| crystal | space group | case | functional | remark | result | experiment |
|---|---|---|---|---|---|---|
| zinc fluosilicate (ZnSiF6) | #148 | - | DFT-r2SCAN | - | wavenumber ν̃ of the most intense IR line 701 cm^-1; IR intensity of the most intense mode 1332 km/mol; total IR intensity 2834 km/mol; maximum polar LO phonon wavenumber 850 cm^-1 | - |
| silver indium ditelluride (AgInTe2) | #33 | - | r2SCAN+rVV10 and r2SCAN | - | second-order elastic constant C44 11.4 GPa; second-order elastic constant C55 10.7 GPa; second-order elastic constant C66 12.8 GPa | - |
| alpha-LiFeO2-type lithium indate | - | electron transport | r2SCAN with spin–orbit coupling | - | Seebeck coefficient α for a doping density of 1e+18/cm³ at 300 K -342 uV/K; Seebeck coefficient α for a doping density of 1e+19/cm³ at 300 K -158 uV/K; Seebeck coefficient α for a doping density of 1e+20/cm³ at 300 K -44 uV/K | - |
| BiScS3 | #161 | - | DFT-r2SCAN | signs depend on the cell's orientation | e15 0.85 C m⁻²; e22 0.76 C m⁻²; e31 1.58 C m⁻²; e33 1.32 C m⁻² | - |
| Na4P2Se6 | Cmce | - | r2SCAN+rVV10 and r2SCAN | - | wavenumber ν̃ of the most intense IR line 456 cm^-1; IR intensity of the most intense mode 390 km/mol; total IR intensity 1854 km/mol; maximum polar LO phonon wavenumber 475 cm^-1 | - |
| SrAlGeH | #156 | - | DFT-r2SCAN | - | optical permittivity ε_opt 11.4; ε_ion 6.17; refractive index 3.37; birefringence δ 0.416; normal-incidence reflectance below the band gap 0.295; electronic polarizability αe 14.4 Å³ per formula unit | - |
| Sr2YNbO6 | P21/c | - | DFT-r2SCAN | - | band gap energy Eg at T = 300 K (r2SCAN) 3.14 eV | band gap = 3.9 eV (powder, diffuse reflectance) |
| SrCa2Te3 | Immm | at 600 K | r2SCAN+rVV10 | - | Λ_median of heat-carrying phonons 19 nm; median speed of heat-carrying phonons 1.9 km/s; median lifetime of the phonons responsible for heat conduction 9.1 ps | - |
| Ti3TaAl2C2 | #156 | - | DFT-r2SCAN | - | median phonon energy weighted by contribution to the resistivity at 77 K 22 meV | - |
| Ir2S3 | R-3c | at 600 K | DFT-r2SCAN | - | cubic force at classical thermal amplitudes (% of harmonic) 15; 4ph percentage of the scattering rate of heat-carrying modes 6; coherence contribution to lattice thermal conductivity in percent 1 | - |
| Sr6GeO8 | #225 | electron transport | r2SCAN with spin–orbit coupling | - | Seebeck coefficient α for a doping density of 1e+18/cm³ at 300 K -376 uV/K; Seebeck coefficient α for a doping density of 1e+19/cm³ at 300 K -188 uV/K; Seebeck coefficient α for a doping density of 1e+20/cm³ at 300 K -56 uV/K | - |
| Ba2RuH6 | #225 | - | DFT-r2SCAN | - | nearest-neighbour bond length d(Ru–H) 1.73 Å; nearest-neighbour bond length d(Ba–H) 2.85 Å | - |
| strontium tellurite (SrTeO3) | #14 | electron transport | HSE06 with spin–orbit coupling | - | Seebeck coefficient α for a doping density of 1e+18/cm³ at 900 K -691 uV/K; Seebeck coefficient α for a doping density of 1e+19/cm³ at 900 K -493 uV/K; Seebeck coefficient α for a doping density of 1e+20/cm³ at 900 K -296 uV/K; Seebeck coefficient α for a doping density of 1e+21/cm³ at 900 K -118 uV/K | - |
| PrOs2Si2 | #139 | - | DFT-r2SCAN | - | high-energy cut-off of the phonon spectrum 51 meV | - |
| CaTm2S4 | #62 | - | DFT-r2SCAN | - | wavenumber ν̃ of the most intense IR line 200 cm^-1; IR intensity of the most intense mode 942 km/mol; total IR intensity 3366 km/mol; maximum polar LO phonon wavenumber 343 cm^-1 | - |
| YNbN2 | #194 | - | DFT-r2SCAN | - | mean phonon frequency ⟨ω⟩ for Y atoms 211 cm^-1; mean phonon frequency ⟨ω⟩ for Nb atoms 239 cm^-1; mean phonon frequency ⟨ω⟩ for N atoms 520 cm^-1 | - |